Simulation summary

Q: What does SG4 give for a neutral silver-site vacancy (V<sub>Ag</sub>) in L11 AgPd (32-atom cell)?
A: The density of states within about 0.4 eV of the Fermi level is 0.565 states/eV per atom.

Q: What does DFT-PBEsol give for tungsten incorporated on the titanium sublattice (W<sub>Ti</sub>) in AlCuCoTi (space group F-43m) (1 in 8)?
A: The density of states within about 0.4 eV of the Fermi level is 0.717 states/eV per atom.

Q: What does DFT-PBEsol give for tungsten incorporated on the tantalum sublattice (W<sub>Ta</sub>) (site 1 of 5) in Nb<sub>5</sub>Ta<sub>5</sub>C<sub>2</sub>N<sub>3</sub> (space group P3m1) (20% W)?
A: The density of states within about 0.4 eV of the Fermi level is 0.387 states/eV per atom.

Task: estimate the DFT-PBEsol result for Hf substituting for Ta in Ta2AlC MAX phase (space group P63/mmc) (1 in 16).
Answer: density of states within about 0.4 eV of the Fermi level 0.309 states/eV per atom

Q: What does DFT-PBEsol give for the neutral magnesium self-interstitial (Mg<sub>i</sub>) in Sn<sub>3</sub>Rh<sub>2</sub>RuMg<sub>3</sub> (space group P-62m) (27-atom cell)?
A: The density of states within about 0.4 eV of the Fermi level is 0.440 states/eV per atom.

Q: What does DFT-HSE06 give for Ca substituting for Mg in MgLaCuZn (space group F-43m) (1 in 8)?
A: The density of states within about 0.4 eV of the Fermi level is 0.470 states/eV per atom.

Task: estimate the r2SCAN+rVV10 result for Pb substituting for Ge in HfRu2Ge (space group Fm-3m) (1 in 8).
Answer: density of states within about 0.4 eV of the Fermi level 0.191 states/eV per atom

Q: What does HISS give for Sb substituting for Si (site 3 of 3) in Ti3Ta3Si4 (space group C2) (1 in 12)?
A: The density of states within about 0.4 eV of the Fermi level is 0.250 states/eV per atom.

Task: estimate the DFT-PBEsol result for a neutral gold-site vacancy (V<sub>Au</sub>) (7-fold site) in Au<sub>2</sub>Ca<sub>2</sub>Ba (space group Cmc2<sub>1</sub>) (30-atom cell).
Answer: density of states within about 0.4 eV of the Fermi level 0.749 states/eV per atom

Task: estimate the DFT-PBEsol result for HfCo<sub>2</sub>Si<sub>2</sub> (space group I4/mmm).
Answer: density of states within about 0.4 eV of the Fermi level 0.545 states/eV per atom

Q: What does SOGGA11 give for sulfur incorporated on the carbon sublattice (S<sub>C</sub>) in Zr<sub>4</sub>CN<sub>3</sub> (space group P4/mmm) (1 in 4)?
A: The density of states within about 0.4 eV of the Fermi level is 0.308 states/eV per atom.

Task: estimate the DFT-PBEsol result for PtNiMg<sub>4</sub>S<sub>8</sub> (space group C2/m).
Answer: density of states within about 0.4 eV of the Fermi level 0.360 states/eV per atom and energy of mixing from Mg2NiS4 and Mg2PtS4 in the Imma structure -0.740 meV/atom

Q: What does r2SCAN+SOC give for lead incorporated on the niobium sublattice (Pb<sub>Nb</sub>) (12-fold site) in Nb<sub>3</sub>B<sub>2</sub> (space group P4/mbm) (4.17% Pb)?
A: The density of states within about 0.4 eV of the Fermi level is 0.294 states/eV per atom.

Task: estimate the DFT-PBEsol result for IrFeHf<sub>2</sub> (space group Fm-3m).
Answer: density of states within about 0.4 eV of the Fermi level 0.565 states/eV per atom, spin polarisation near the Fermi level 38.93 % and largest spin moment on one atom 1.244 μB

Q: What does DFT-PBEsol give for a neutral palladium-site vacancy (V<sub>Pd</sub>) in BiPdHo (space group F-43m) (24-atom cell)?
A: The density of states within about 0.4 eV of the Fermi level is 1.982 states/eV per atom, the spin polarisation near the Fermi level is -80.14 %, the net spin moment of the cell is 29.75 μB and the largest spin moment on one atom is 3.632 μB.

Task: estimate the vdW-DF3-opt2 result for neutral germanium on the silver site (Ge<sub>Ag</sub>) in AgMg<sub>2</sub>BaGe (space group I4mm) (25-atom cell).
Answer: density of states within about 0.4 eV of the Fermi level 0.391 states/eV per atom

Task: estimate the r2SCAN+rVV10 result for a neutral Pd-on-In antisite in Pd5InGe (space group P4/mmm) (28-atom cell).
Answer: density of states within about 0.4 eV of the Fermi level 0.436 states/eV per atom

Q: What does r2SCAN+SOC give for Ba substituting for Sr in SrZn4Si3 (space group P4/mmm) (1 in 4)?
A: The density of states within about 0.4 eV of the Fermi level is 0.206 states/eV per atom.

Task: estimate the DFT-r2SCAN result for arsenic incorporated on the phosphorus sublattice (As<sub>P</sub>) in Hf<sub>2</sub>PSe (space group R3m) (25% As).
Answer: density of states within about 0.4 eV of the Fermi level 0.560 states/eV per atom

Task: estimate the DFT-r2SCAN result for niobium incorporated on the tantalum sublattice (Nb<sub>Ta</sub>) in CrB-type TaB (7.14% Nb).
Answer: density of states within about 0.4 eV of the Fermi level 0.201 states/eV per atom

Task: estimate the DFT-r2SCAN result for MnO2 (space group Pnnm).
Answer: density of states within about 0.4 eV of the Fermi level 0.050 states/eV per atom and largest spin moment on one atom 2.676 μB
In experiments on MnO2 (rutile, P42/mnm), the ordered moment is 2.34 μB (for Mn, neutron scattering).

Q: What does AM05 give for germanium incorporated on the cobalt sublattice (Ge<sub>Co</sub>) in AlCo<sub>2</sub>Si<sub>2</sub> (space group P-3m1) (1 in 12)?
A: The density of states within about 0.4 eV of the Fermi level is 0.249 states/eV per atom.

Q: What does DFT-HSE06 give for a neutral palladium-site vacancy (V<sub>Pd</sub>) (site 4 of 4) in AgAu<sub>2</sub>Pd<sub>9</sub> (space group P4/mmm) (24-atom cell)?
A: The density of states within about 0.4 eV of the Fermi level is 0.725 states/eV per atom.

Task: estimate the DFT-r2SCAN result for Zr<sub>3</sub>Hf<sub>4</sub>C<sub>7</sub> (space group R3m).
Answer: density of states within about 0.4 eV of the Fermi level 0.133 states/eV per atom